NaBeP [No. 187], substitutional Au on the Be site (AuBe), site fraction 1/12 | DFT-HSE06 | theoretical width of the largest electronic gap close to EF: 1.135 eV | theoretical ε(lowest unoccupied) − ε(highest occupied): 0.000 eV
NbOI3 [No. 5] | HISS | theoretical width of the largest electronic gap close to EF: 1.814 eV | theoretical ε(lowest unoccupied) − ε(highest occupied): 1.814 eV
BaAl2S4 [No. 125] | DFT (LDA) | theoretical width of the largest electronic gap close to EF: 3.619 eV | theoretical ε(lowest unoccupied) − ε(highest occupied): 3.619 eV [measured: BaAl2S4 (cubic, Pa-3): band gap = 4.1 eV]
Sc3GaN4 [No. 65], neutral antisite Sc on the Ga sublattice (ScGa), 32-atom supercell | DFT-HSE06 | theoretical width of the largest electronic gap close to EF: 1.432 eV | theoretical ε(lowest unoccupied) − ε(highest occupied): 1.432 eV
ZnO2 [Pa-3], Ge substituting for Zn, 1 in 8 | DFT-HSE06 | theoretical width of the largest electronic gap close to EF: 3.455 eV | theoretical ε(lowest unoccupied) − ε(highest occupied): 3.455 eV [measured: ZnO2 (Pa-3): band gap = 4.6 eV (nanostructure, optical absorption)]
CaMg6ZnO8 [No. 123] | DD-RSH-CAM | theoretical width of the largest electronic gap close to EF: 6.322 eV | theoretical ε(lowest unoccupied) − ε(highest occupied): 6.322 eV
chalcopyrite CuBS2, substitutional Na on the Cu site (NaCu), site fraction 1/10 | DFT-PBEsol | theoretical width of the largest electronic gap close to EF: 1.621 eV | theoretical ε(lowest unoccupied) − ε(highest occupied): 1.621 eV [measured: undoped CuBS2 (I-42d): band gap = 3.61 eV (powder, UV-Vis diffuse reflectance)]
CuV2F12, substitutional O on the F site (O_F) (site 6 of 6) in a sheet, 8.33% O doping | DFT-r2SCAN | theoretical width of the largest electronic gap close to EF: 0.971 eV | theoretical ε(lowest unoccupied) − ε(highest occupied): 0.971 eV
CaSnP2O8 [No. 12], substitutional Si on the P site (SiP), site fraction 1/6 | DFT-HSE06 | theoretical width of the largest electronic gap close to EF: 3.437 eV | theoretical ε(lowest unoccupied) − ε(highest occupied): 2.159 eV | net spin magnetic moment per cell: 1 μB | maximum site-projected spin moment: 0.718 μB
thortveitite-type In2Si2O7 | DFT-HSE06 | theoretical width of the largest electronic gap close to EF: 4.740 eV | theoretical ε(lowest unoccupied) − ε(highest occupied): 4.740 eV
FeTeO3F [P21/c], neutral O vacancy (site 1 of 3), 48-atom cell | HSE12 (remark: not the ground state; doubtful) | theoretical width of the largest electronic gap close to EF: 1.485 eV
Ag2FeSnSe4 [No. 31], substitutional vanadium on the Sn site, site fraction 1/4 | DFT-HSE06 | theoretical width of the largest electronic gap close to EF: 1.258 eV | theoretical ε(lowest unoccupied) − ε(highest occupied): 1.258 eV | net spin magnetic moment per cell: 1 μB | maximum site-projected spin moment: 3.583 μB
KInCl3 [No. 146], substitutional Br on the Cl site (BrCl) (site 2 of 2), 8.33% Br doping | DFT-HSE06 | theoretical width of the largest electronic gap close to EF: 3.165 eV | theoretical ε(lowest unoccupied) − ε(highest occupied): 3.165 eV
In3GaSe4 [P-6m2] | HSE06+D3(BJ) | theoretical width of the largest electronic gap close to EF: 1.226 eV | theoretical ε(lowest unoccupied) − ε(highest occupied): 1.226 eV
CdInGaSe2Te2 [C2], neutral Te vacancy, 35-atom cell | DFT (LDA) | theoretical width of the largest electronic gap close to EF: 1.016 eV | theoretical ε(lowest unoccupied) − ε(highest occupied): 1.016 eV
HfSnPtS6, substitutional Sb on the Pt site (SbPt) in a sheet, site fraction 1/4 | DFT (LDA) (remark: doubtful: the moment doesn't fit the electron count, so bands are partly filled on this k-mesh) | theoretical width of the largest electronic gap close to EF: 0.459 eV | theoretical ε(lowest unoccupied) − ε(highest occupied): 0.000 eV
LaYO2Te [No. 107], substitutional Sb on the Te site (SbTe), site fraction 1/5 | DFT-HSE06 (remark: doubtful: a hybrid seldom loses a moment, so this one has probably kept a false state from its start) | theoretical width of the largest electronic gap close to EF: 1.699 eV | theoretical ε(lowest unoccupied) − ε(highest occupied): 0.000 eV | net spin magnetic moment per cell: 0.000 μB | maximum site-projected spin moment: 0.000 μB
Cs2NaAlF6 [No. 225], neutral F-site vacancy (VF), 40-atom supercell | DFT-HSE06 | theoretical width of the largest electronic gap close to EF: 6.394 eV | theoretical ε(lowest unoccupied) − ε(highest occupied): 1.802 eV | net spin magnetic moment per cell: 1 μB | maximum site-projected spin moment: 0.055 μB
zincblende HgSe [No. 216], substitutional Sn on the Hg site (SnHg), site fraction 1/16 | DFT-HSE06 | theoretical width of the largest electronic gap close to EF: 0.461 eV | theoretical ε(lowest unoccupied) − ε(highest occupied): 0.461 eV [measured: undoped HgSe (F-43m): band gap = 0.0 eV (zero-gap material)]
MgCd3Te4 [No. 8], substitutional Ga on the Cd site (GaCd) (site 2 of 3), site fraction 1/12 | DFT-HSE06 (remark: doubtful) | theoretical width of the largest electronic gap close to EF: 0.961 eV | net spin magnetic moment per cell: 0.500 μB | maximum site-projected spin moment: 0.130 μB
InTeI [No. 12] | HSE06+D3(BJ) | theoretical width of the largest electronic gap close to EF: 1.824 eV | theoretical ε(lowest unoccupied) − ε(highest occupied): 1.824 eV
RbAgH2Br4 [No. 23], substitutional O on the Br site (OBr), site fraction 1/16 | ωB97X (remark: doubtful) | theoretical width of the largest electronic gap close to EF: 6.062 eV
MgSnO2 [No. 42], substitutional Na on the Mg site (NaMg) (site 1 of 2), 16.7% Na doping | DFT (LDA) | theoretical width of the largest electronic gap close to EF: 2.315 eV | theoretical ε(lowest unoccupied) − ε(highest occupied): 0.000 eV
SrLu2O4 [No. 70], substitutional Ba on the Sr site (BaSr), site fraction 1/4 | HLE17 | theoretical width of the largest electronic gap close to EF: 5.129 eV | theoretical ε(lowest unoccupied) − ε(highest occupied): 5.129 eV
Cd7S3SeTe3 [No. 160], neutral Te-site vacancy (VTe) (site 3 of 3), 42-atom supercell | DFT-HSE06 | theoretical width of the largest electronic gap close to EF: 0.979 eV | theoretical ε(lowest unoccupied) − ε(highest occupied): 0.979 eV
RbTlZn2Sb2 [P-3m1], neutral Rb vacancy, 24-atom cell | DFT-PBEsol | theoretical width of the largest electronic gap close to EF: 0.224 eV | theoretical ε(lowest unoccupied) − ε(highest occupied): 0.000 eV
Cd3HgSe2Te2 [Pm], Sb substituting for Se (next to 3 Cd and 1 Hg), 1 in 8 | r²SCANh (remark: doubtful: the cell isn't fully relaxed) | theoretical width of the largest electronic gap close to EF: 0.255 eV | theoretical ε(lowest unoccupied) − ε(highest occupied): 0.000 eV | net spin magnetic moment per cell: 0.500 μB | maximum site-projected spin moment: 0.104 μB
MgGa2Te4 [No. 166] | HSE06+D3(BJ) | theoretical width of the largest electronic gap close to EF: 0.850 eV | theoretical ε(lowest unoccupied) − ε(highest occupied): 0.850 eV
Ag6GeSO8 [No. 141], substitutional Hg on the Ag site (HgAg) (5-fold site), site fraction 1/12 | rMGGAC | theoretical width of the largest electronic gap close to EF: 0.330 eV | theoretical ε(lowest unoccupied) − ε(highest occupied): 0.000 eV
RbIrTe2 [No. 166] | DFT (LDA) | theoretical width of the largest electronic gap close to EF: 0.641 eV | theoretical ε(lowest unoccupied) − ε(highest occupied): 0.641 eV
MgZn3O4 [No. 26] | DFT-HSE06 | theoretical width of the largest electronic gap close to EF: 3.029 eV | theoretical ε(lowest unoccupied) − ε(highest occupied): 3.029 eV [measured: Mg0.25Zn0.75O (alloy, wurtzite, P63mc): band gap = 3.8 eV (film, 300 K, optical absorption)]
NaMgLaTeO6 [No. 11] | DFT-HSE06 | theoretical width of the largest electronic gap close to EF: 4.542 eV | theoretical ε(lowest unoccupied) − ε(highest occupied): 4.542 eV